Simulation summary

| Compound | Symmetry | Theory | Formation energy [eV/atom] | expt. |
|---|---|---|---|---|
| orthorhombic Ag2Ca | Imma | r2SCAN | -0.28 | formation enthalpy = -72 kJ/mol (by solution calorimetry) |
| rhombohedral Bi2PbS4 | R-3m | PBEsol | -0.42 | - |
| tetragonal ReOsO6 | P4/mmm | PBEsol | -1.42 | - |
| orthorhombic Sc2KF7 | Cmmm | r2SCAN | -4.06 | - |